LAK run on rhombohedral Zr₃CN (R32) (remark: doubtful: it includes the strain energy of another functional's geometry) finished: formation energy = -1.07 eV/atom
DFT-PBEsol run on silver subfluoride (Ag₂F) (P3̄m1) finished: calculated band gap = 0.00 eV; vs observed: band gap 0 eV (a metal, no gap)
DFT-PBE run on rhombohedral YInN₂ (R3̄m) finished: hole mass (harmonic mean over directions) = 0.625 m_e
SevenNet-0+D3(BJ) (machine-learned potential) run on hexagonal ordered W₀.₅Mo₀.₅SeS (P6̄m2), 2 + 2 superlattice finished: volume = 18.6 Å³/atom
HSE06@PBE run on Al2TeSe, sheet, two layers, turned 180°, Se over a hollow finished: calculated band gap = 2.02 eV
DFT-PBE run on Hf3Zr3C2N2 (R3), 1 + 1 superlattice finished: density of states within about 0.4 eV of the Fermi level = 0.581 states/eV per atom
DFT-PBEsol run on tetragonal ordered GaAs₀.₅P₀.₅ (P4̄m2), 2 + 2 superlattice finished: calculated band gap = 0.94 eV; vs observed: GaAs0.5P0.5 (alloy, F-43m): band gap 2.05 eV
DFT-r2SCAN run on MgZnO2 (P-6m2) finished: calculated band gap = 1.78 eV; vs observed: Mg0.5Zn0.5O (alloy): band gap 4.5 eV (film)
PET-OMat-S (machine-learned potential) run on MoWSi2C4 (P3m1), 2 + 2 superlattice finished: formation energy = 0.27 eV/atom
DFT-PBE run on orthorhombic K₂PtSe₂ (Immm) finished: formation energy = -0.91 eV/atom
GFN1-xTB (tight binding) run on trigonal ordered AlAs₀.₅P₀.₅ (P3m1), 3 + 3 superlattice finished: shear modulus (Hill average) = 32.46 GPa, Young's modulus (Hill average) = 84.12 GPa, Poisson's ratio (Hill average) = 0.296, Vickers hardness (empirical estimate) = 4.902 GPa, longitudinal speed of sound in a polycrystal = 6.021 km/s, transverse speed of sound in a polycrystal = 3.243 km/s
DFT-PBEsol run on monoclinic Nb₂TiCN₂ (Pm) finished: volume = 11.1 Å³/atom
DFT-r2SCAN run on HfSi2C3 (P63mc) finished: volume = 12.1 Å³/atom
HSEsol run on ZrSSe, sheet, two layers, turned 180°, S over Zr (remark: doubtful) finished: electron affinity = 5.21 eV
DFT-PBEsol run on hexagonal ordered ZrMo₀.₅W₀.₅N₂ (P6̄m2), 2 + 2 superlattice finished: density of states within about 0.4 eV of the Fermi level = 0.423 states/eV per atom
B3LYP run on TiO₂ (anatase) finished: calculated band gap = 3.85 eV; vs observed: band gap 3.2 eV (anatase)
DFT-PBEsol run on cubic BaTiO₃ finished: volume = 12.5 Å³/atom; vs observed: volume 12.87 Å³/atom (diffraction)
PET-OMat-S (machine-learned potential) run on tetragonal ordered Ba₀.₅Sr₀.₅Mo₀.₅W₀.₅O₃ (P4mm), 1 + 1 superlattice finished: bulk modulus = 153 GPa
DFT-r2SCAN run on orthorhombic ordered Cd₀.₅Hg₀.₅S₀.₇₅Se₀.₂₅ (Amm2), 1 + 1 superlattice finished: mean electron effective mass = 0.05 m_e
LAK run on orthorhombic ordered SnS₀.₂₅Se₀.₅Te₀.₂₅ (Pmmm) (remark: doubtful: it includes the strain energy of another functional's geometry) finished: formation energy = -0.23 eV/atom
PET-MAD-S 1.6+D3(BJ) (machine-learned potential) run on trigonal ordered Sn₀.₅Ge₀.₅SSe (P3m1), 1 + 1 superlattice finished: elastic constant C44 = 9.40 GPa, Poisson's ratio (Hill average) = 0.285
HSE06@PBE run on tetragonal ordered Hf₀.₅Zr₀.₅PdSn (P4̄m2), 2 + 2 superlattice finished: calculated band gap = 0.48 eV
r2SCANh run on tetragonal Cu₄TiS₄ (I4̄2m) finished: calculated band gap = 2.27 eV
r2SCAN+rVV10 run on MnBi₂Te₄, sheet, two layers, turned 180°, Te over Te finished: ionization energy = 4.86 eV
DFT-r2SCAN run on tetragonal ordered ThSi₀.₅Ge₀.₅Te (P4/nmm), 2 + 2 superlattice finished: density = 8.344 g/cm³, mean distance to the nearest neighbour = 3.088 Å, lattice constant a = 4.203 Å, lattice constant c = 36.95 Å, mean distance from Si to its 8 nearest neighbours = 3.014 Å, mean distance from Ge to its 8 nearest neighbours = 3.031 Å
rev-vdW-DF2 run on CaPbSn2F4I4 (P4mm), 2 + 2 superlattice finished: mean electron effective mass = 0.45 m_e
revPBE run on monoclinic ordered Hf₀.₅Ti₀.₅GeSi (P2), 2 + 2 superlattice finished: calculated band gap = 0.00 eV
DFT-PBE run on InAlGaN3 (Pmm2), 1 + 1 superlattice finished: mean electron effective mass = 0.15 m_e
DFT (LDA) run on B2CTe, sheet, two layers, turned 180°, B over Te (remark: doubtful) finished: work function = 3.16 eV
r2SCAN+D3(BJ) run on BiSbSe₂Te, sheet, two layers, parallel, Se over Te finished: binding energy of the two layers = 0.322 J/m²
PW91 run on AlGaAs2 (P3m1), 1 + 1 superlattice finished: volume = 23.7 Å³/atom
PET-OMAD-S (machine-learned potential) run on tetragonal Si₆GeCSn₄ (P4̄m2), 1 + 1 superlattice finished: shear modulus (Hill average) = 30.98 GPa, Young's modulus (Hill average) = 81.11 GPa